Calculated properties

Task: estimate the DFT-r2SCAN result for BiPt5Y10 in #41.
Answer: modulus of rigidity 22 GPa and modulus of elasticity 59 GPa

Q: What does DD-RSH-CAM with spin-orbit coupling give for Rb2PdGeO4 in P42/n?
A: The calculated band-gap energy is 4.3 eV.

Q: What does DFT-r2SCAN give for the (71-1) surface of Ti9O2N8 in C2/m?
A: The vacuum work function is 3.0 eV.

Q: What does DFT-r2SCAN give for Sn2Ga3Rh2Ni2 in #129?
A: The ρ is 9.25 g/cc, the decomposition energy ΔEd (compound minus competing phases) is 133 meV per atom, the cohesive energy Ec is 4.26 eV per atom and the Fermi-level density of states is 0.40 per eV per atom.

Q: What does DFT-r2SCAN give for V17S32 in #160?
A: The E_form is -1.1 eV per atom.

Q: What does DFT-r2SCAN give for Co2HfSi in Fm-3m?
A: The compression modulus is 205 GPa.

Task: estimate the r2SCAN+rVV10 result for ZnNa2H2Te in #36.
Answer: ρ 3.81 g/cc and cohesive energy Ec 2.35 eV per atom

Task: estimate the DFT-r2SCAN result for Hf12O23 (10-1) in #1 (remark: may be polar).
Answer: surface formation energy 1.6 J/m²

Task: estimate the DFT-r2SCAN result for Sm2O2(CO3) in Pbcn.
Answer: compression modulus 104 GPa

Q: What does DFT-r2SCAN give for Cr3Si-type OsMo3 (211)?
A: The surface formation energy is 3.2 J/m².

Q: What does DFT-r2SCAN give for Co2MnSi3 (111) in #65?
A: The surface formation energy is 1.6 J/m².

Task: estimate the r2SCAN+U result for Mn8Sb15AsO33 in #6.
Answer: magnetic moment 0.0 Bohr magnetons per atom

Task: estimate the DFT-r2SCAN result for AlNdSrGeO6 (11-2) in #11.
Answer: surface formation energy 1.5 J/m²

Q: What does r2SCAN+rVV10 give for the (110) surface of PbLaS in Pmmn?
A: The surface formation energy is 0.7 J/m².

Q: What does DFT-r2SCAN give for MnV2Si6 (001) in #21?
A: The surface formation energy is 1.8 J/m².

Q: What does DFT-r2SCAN give for Y2O2(SO4) in C2/c?
A: The electronic contribution to the dielectric constant from r2SCAN is 3.51.

Q: What does DFT-r2SCAN give for SnSr3O5 (010) in #74?
A: The surface formation energy is 0.8 J/m².

Task: estimate the HSEsol result for GaSc8Cu16Y7Te32 in #8.
Answer: calculated band-gap energy 0.6 eV

Task: estimate the DFT-r2SCAN result for MgY2GeO6 (10-10) in #146 (remark: a learned potential puts a cut that couldn't be used 0.13 J/m² lower).
Answer: EA (semi-local DFT) 0.47 eV and VBM depth below vacuum (semi-local functional) 5.99 eV

Q: What does r2SCAN+U give for MnMgO2 in #141?
A: The atomic volume is 10 Å³ per atom.

Q: What does DFT-r2SCAN give for Ni5Ta in #65?
A: The spin polarization of the current (negative for minority spin) is 0.00 %, the lowest plasma frequency ωp along any direction is 2.90 eV, the free-carrier plasma frequency along the direction where it is highest is 3.88 eV, the ρλ figure of merit is 12.7 10⁻¹⁶ Ω m², the best-axis ρλ product is 10.5 10⁻¹⁶ Ω m² and the ρ0λ along the worst transport axis is 18.8 10⁻¹⁶ Ω m².

Task: estimate the r2SCAN+rVV10 result for Ta17Se3S4 in P4/nmm.
Answer: ρ 13.45 g/cc, decomposition energy ΔEd (compound minus competing phases) 28 meV per atom, cohesive energy Ec 7.31 eV per atom and Fermi-level density of states 0.54 per eV per atom

Task: estimate the DFT-r2SCAN result for AuNb3 in #129.
Answer: E_form -0.1 eV per atom

Q: What does r2SCAN+rVV10 give for ScZr5ZnSb in Pmm2?
A: The magnetic moment is 0.0 Bohr magnetons per atom.

Task: estimate the r2SCAN+rVV10 result for Y4PoTe5 in #22.
Answer: compression modulus 35 GPa

Task: estimate the DFT-HSE06 result for CuYBaTe2Se in #63.
Answer: calculated minimum direct band gap 1.73 eV and calculated electronic band gap Eg with SOC included 1.06 eV

Task: estimate the r2SCAN+rVV10 result for SnCuCsO3 (010) in #15.
Answer: VBM depth below vacuum (semi-local functional) 2.78 eV and EA (semi-local DFT) 1.69 eV

Task: estimate the r2SCAN+rVV10 result for In7Cd2Ag4Li6AsS20 in #82.
Answer: magnetic moment 0.0 Bohr magnetons per atom

Q: What does DFT-r2SCAN give for AlCrMn2 in #225?
A: The modulus of rigidity is 62 GPa and the modulus of elasticity is 152 GPa.

Task: estimate the DFT-r2SCAN result for NbCuO3 in #12.
Answer: atomic volume 14 Å³ per atom
Experiment gives NbCuO3 (C2/m) a volume of 13.54 Å³/atom (diffraction).

Task: estimate the r2SCAN+rVV10 result for MgMo2O6 in P42/mnm.
Answer: magnetic moment 0.0 Bohr magnetons per atom

Task: estimate the r2SCAN, quasi-harmonic to first order result for GdAsO4 in I41/amd.
Answer: average linear CTE at 300 K (r2SCAN) 3.6 ppm/°C, mean αL (r²SCAN, 300–1000 K) 4.5 ppm/°C, average Grüneisen parameter at 300 K (r2SCAN) 0.61 and isochoric temperature derivative of pressure at 300 K from r2SCAN 1.38 MPa/K